compound & symmetry & system & functional & remark & result & measured \\
\hline
tetragonal ZrNbCN & P4/nmm & spin-orbit: if heavy & isotropic Eliashberg theory in r2SCAN & - & superconducting temperature by isotropic Eliashberg theory 20.4 K & - \\
Rb2Tl2HgMn5Te8 & Pba2 & - & r2SCAN+rVV10 & - & bulk modulus 23 GPa & - \\
ZnGaON & Pmc21 & - & AMSET without the carriers' screening of phonons (r2SCAN's bands fitted to HSE06's, with spin-orbit coupling) & - & mobility of electrons at 600 K by AMSET 85 cm²/(V s); peak power factor with electrons at 600 K by AMSET 2.9 μW/(cm K²); Seebeck coefficient with 10¹⁹ electrons per cm³ at 600 K by AMSET -175 μV/K; peak figure of merit with electrons at 600 K for an assumed lattice 0.15; mobility of electrons at 600 K by AMSET along the second-best axis 86 cm²/(V s); rate at which polar phonons scatter electrons in the pure crystal at 600 K 87.0 per ps & - \\
(010)-oriented orthorhombic MgHfNbN3 surface & Imm2 & - & PBEsol & - & work function 2.53 eV & - \\
Na7YSeS & P3m1 & - & r²SCAN & - & density 1.76 g/cm³; energy above competing phases 59 meV/atom; cohesive energy 2.49 eV/atom; states at Fermi level 0.34 per eV per atom & - \\
AgCuO2 & I41/a & - & r2SCAN+U & - & bulk modulus 109 GPa & AgCuO2 (C2/m): bulk modulus = 118.2 GPa (high-pressure X-ray powder diffraction to 36 GPa) \\
orthorhombic YNi2InO7 & Imma & temperature: 300 & Boltzmann equation in r2SCAN+U & - & mean lattice thermal conductivity in r2SCAN+U at 300 K 4.33 W/(m K); lattice thermal conductivity in its worst direction at 300 K by the Boltzmann equation in r2SCAN+U 4.18 W/(m K); ratio of the best direction's lattice thermal conductivity to the worst's at 300 K by the Boltzmann equation in r2SCAN+U 1.10; mean width of the phonons, as a share of their frequency, in r2SCAN+U at 300 K 2.3 %; share of the lattice thermal conductivity that is tunnelling between modes at 300 K by the Boltzmann equation in r2SCAN+U 13.67 % & - \\
monoclinic Ca2Te7O16 & C2 & temperature: 300 & r²SCAN & - & lattice thermal conductivity in its best direction at 300 K by the Boltzmann equation in r2SCAN 0.85 W/(m K); mean lattice thermal conductivity with one isotope of each element at 300 K by the Boltzmann equation in r2SCAN 0.70 W/(m K); share of the heat-carrying phonons' scattering that is by four-phonon collisions at 300 K by the Boltzmann equation in r2SCAN 26.1 %; free path beyond which half of the heat is carried at 300 K by the Boltzmann equation in r2SCAN 7.0 nm; lattice thermal conductivity along a at 300 K by the Boltzmann equation in r2SCAN 0.70 W/(m K); lattice thermal conductivity along b at 300 K by the Boltzmann equation in r2SCAN 0.57 W/(m K) & - \\
monoclinic Ag2MgF8 & P2_1/c & - & r²SCAN & - & volume 13.4 Å³ per atom & - \\
monoclinic Ge9O3N10 & P2_1/m & - & r²SCAN & - & bulk modulus 104 GPa & - \\
Li14Mg4Cd2ZnSi7Te28 & I-4 & (114) surface & r²SCAN & perhaps lowered by a distortion & surface energy 0.41 J/m² & - \\
ZrRuOsSi & P4/nmm & (113) surface & r²SCAN & - & surface energy 2.38 J/m² & - \\
orthorhombic CsRb2InAs2 & Ibam & temperature: 300 & r2SCAN+rVV10 & - & lattice thermal conductivity along c at 300 K by the Boltzmann equation in r2SCAN 0.64 W/(m K) & - \\
trigonal In3As2Te & P-3m1 & spin-orbit: if heavy & the Boltzmann equation for a metal (r2SCAN, scaled by Ziman's formula, with PBEsol's spin-orbit correction) & - & phonon-limited resistivity at 77 K by Ziman's formula in r2SCAN, with any correction for spin-orbit coupling 2.68 μΩ cm & - \\
cubic Ta7Fe9Sb8 & F-43m & double counting: fixed, bands: r2scan, kelvin: 600 & r2SCAN+DMFT at 600 K with a fixed double counting & - & resistivity's change with a tenth of the assumed scattering rate 7 %; paramagnet's power factor at 600 K by DMFT 0.9 μW/(cm K²); paramagnet's electronic thermal conductivity at 600 K by DMFT 0.3 W/(m K) & - \\
cubic ZnMnIn4O8 & F-43m & - & r2SCAN+U & - & density 6.47 g/cm³; energy above competing phases 19 meV/atom & - \\
hexagonal SiP & P6_3/mmc & - & r2SCAN+rVV10 & - & shear modulus 28 GPa; Young's modulus 69 GPa & - \\
hexagonal Li2TiO2 & P6_3/mmc & - & r²SCAN & - & formation energy -2.24 eV per atom & - \\
Ba3Be4Si4B4O21 & Pc & - & r²SCAN & - & formation energy -3.03 eV per atom & - \\
tetragonal Zn4Ge3Se10 & I-42d & - & HSE06, with r2SCAN's spin-orbit correction & - & calculated band gap in the photodiode 2.03 eV & - \\
orthorhombic ScAsO4 & Cmmm & - & r²SCAN & - & bulk modulus 206 GPa & - \\
monoclinic Cs2Cr3Te4 & C2/c & - & HSE06 & - & calculated least direct gap 1.61 eV & - \\
hexagonal WRe2N & P-6m2 & - & r²SCAN & - & formation energy 0.02 eV per atom & - \\
(0001)-oriented rhombohedral TlInS2 surface & R-3m & - & r²SCAN & - & surface energy 0.17 J/m² & - \\
BaSnN2 & R-3m & - & HSE06 & - & calculated band gap 1.78 eV & - \\
rhombohedral La3Au3BiSb3 & R3c & temperature: 900, bands: hse06, carriers: holes, doping: 19 & strained cells' stresses (r2SCAN) & - & longitudinal modulus, as AMSET was given it 128 GPa & - \\
(0001)-oriented trigonal TaFe2Ru9Ga6 surface & P-31m & - & r²SCAN & - & surface energy 2.31 J/m² & - \\
(001)-oriented monoclinic HgCd3Sb3As2P3 surface & P2_1 & - & r²SCAN & - & surface energy 0.23 J/m² & - \\
rhombohedral Te3Se3 & R3 & carriers: holes, per-atom: 0.1 & r²SCAN & - & superconducting temperature with 0.1 holes per atom in r2SCAN 10.0 K; superconducting temperature by anisotropic theory with 0.1 holes per atom in r2SCAN 10.1 K; electron-phonon coupling λ with 0.1 holes per atom in r2SCAN 1.49; logarithmic mean energy of the phonons that couple with 0.1 holes per atom in r2SCAN 6.9 meV & - \\
monoclinic Li2NiHfO4 & P2/c & - & r2SCAN+U & - & formation energy -2.60 eV per atom & - \\
hexagonal RaPtBi & P-6m2 & - & r2SCAN+rVV10 & - & net magnetic moment 0.00 μB per atom & - \\
Mo2SiSe2S4 & P21/m & - & r2SCAN+rVV10 & - & net magnetic moment 0.00 μB per atom & - \\